Within DD-r2SCANH with spin-orbit coupling, chalcopyrite AgGaSe₂ is found to have a calculated band gap of 1.66 eV. Measurements on it find a band gap of 1.76 eV (powder, room-temperature reflectance).
AuPO₄ [C2/c, no. 15] was studied in hybrid DFT (HSE06), where its calculated band gap equals 3.54 eV.
Cd₅Se₄S [I4̄, no. 82] was studied in hybrid DFT (HSE06), where its calculated band gap equals 1.59 eV.
Within DD-r2SCANH with spin-orbit coupling, silver indium gallium sulfide (Ag₂InGaS₄) [I4̄, no. 82] is found to have a calculated band gap of 2.26 eV.
magnesium zinc sulfide (Mg₃ZnS₄) [P4̄3m, no. 215] was studied in hybrid DFT (HSE06), where its calculated band gap equals 4.14 eV.
Within r2SCAN0, Y₈GeSi₇O₂₈ [Cm, no. 8] is found to have a calculated band gap of 7.62 eV.
manganese palladium fluoride (MnPdF₆) [R3̄, no. 148] was studied in hybrid DFT (HSE06), where its calculated band gap equals 3.04 eV.
Within hybrid DFT (HSE06), gamma-In2Se3 [P61] is found to have a calculated band gap of 1.95 eV. Measurements on it find a band gap of 1.81 eV (γ).
Within hybrid DFT (HSE06), Er5Ge3N [P63/mcm] (remark: 4f levels left out) is found to have a calculated band gap of 0.00 eV.
Within hybrid DFT (HSE06), gadolinium nickel telluride (Gd₆NiTe₂) [P6̄2m, no. 189] is found to have a calculated band gap of 0.00 eV.
Within hybrid DFT (HSE06), Sr12Al14O33 [I-4] is found to have a calculated band gap of 2.84 eV.
bismuth indium sulfide (BiInS₂) [P2₁/m, no. 11] was studied in HSE06 with spin-orbit coupling, where its calculated band gap equals 0.00 eV.
Lu₁₂Y₁₁NbO₂₆(O₂)₁₁ [P1, no. 1] was studied in hybrid DFT (HSE06), where its calculated band gap equals 4.28 eV.
Within hybrid DFT (HSE06), LaBiOS₂ [P4/nmm, no. 129] is found to have a calculated band gap of 1.24 eV. As measured, it has an optical gap of 1.0 eV (from a Tauc plot that assumes a direct transition, at an unstated temperature, by diffuse reflectance, on a powder).
hafnium zirconium nitride (Hf₄Zr₃N₈) [C2/m, no. 12] was studied in hybrid DFT (HSE06), where its calculated band gap equals 0.00 eV.
CaZr(BO₃)₂ [R3̄, no. 148] was studied in hybrid DFT (HSE06), where its calculated band gap equals 6.34 eV.
Within hybrid DFT (HSE06), 15R-ZnS is found to have a calculated band gap of 3.43 eV. Experimentally, ZnS (sphalerite, F-43m) has a band gap of 3.7 eV (0 K).
nickel vanadium oxide (NiV₁₁O₁₈) [P1, no. 1] was studied in hybrid DFT (HSE06), where its calculated band gap equals 1.84 eV.
rock-salt ZnO [Fm-3m] was studied in hybrid DFT (HSE06), where its calculated band gap equals 2.80 eV. Experimentally, ZnO (wurtzite, P63mc) has a band gap of 3.38 eV.
Within hybrid DFT (HSE06), LiGe₂N₃ [Cmc2₁, no. 36] is found to have a calculated band gap of 4.30 eV. Experiment gives it a band gap of 4.16 eV.
Within hybrid DFT (HSE06), lanthanum gallium zirconium oxide (La₃Ga₅ZrO₁₄) [P321, no. 150] is found to have a calculated band gap of 5.60 eV.
Within hybrid DFT (HSE06), ZnIn2SnO6 [R3] is found to have a calculated band gap of 3.00 eV.
C₃O₂S₂F₄ [P2₁/c, no. 14] was studied in DD-RSH-CAM, where its calculated band gap equals 7.52 eV.
barium iron zirconium oxide (Ba₂₄FeZr₅O₃₆) [P1, no. 1] was studied in hybrid DFT (HSE06), where its calculated band gap equals 2.58 eV.
TaCo47Ga16 [Fmm2] was studied in DFT (r2SCAN), where its calculated band gap equals 0.00 eV.
Within hybrid DFT (HSE06), triclinic CaGe₂O₅ is found to have a calculated band gap of 4.71 eV.
nickel chromium telluride (Ni₃CrTe₄) [P4̄3m, no. 215] was studied in DFT (r2SCAN), where its calculated band gap equals 0.00 eV.
lithium titanium oxide (Li₂TiO₃) [C2/c, no. 15] was studied in hybrid DFT (HSE06), where its calculated band gap equals 4.14 eV.
Mg₁₆Sn₇Ge₈SiP₃₂ [I4̄, no. 82] was studied in r2SCANh, where its calculated band gap equals 2.29 eV.
HfGeO₄ [I4₁/a, no. 88] was studied in hybrid DFT (HSE06), where its calculated band gap equals 6.24 eV.
copper indium tin sulfide (CuInSnS₃) [Cmc2₁, no. 36] was studied in HSE06+D3, where its calculated band gap equals 1.43 eV.
Within DFT (r2SCAN), orthorhombic Cr₂B (no spin) is found to have a calculated band gap of 0.00 eV. Experimentally, Cr2B (Fddd) has a band gap of 0 eV (a metal, no gap).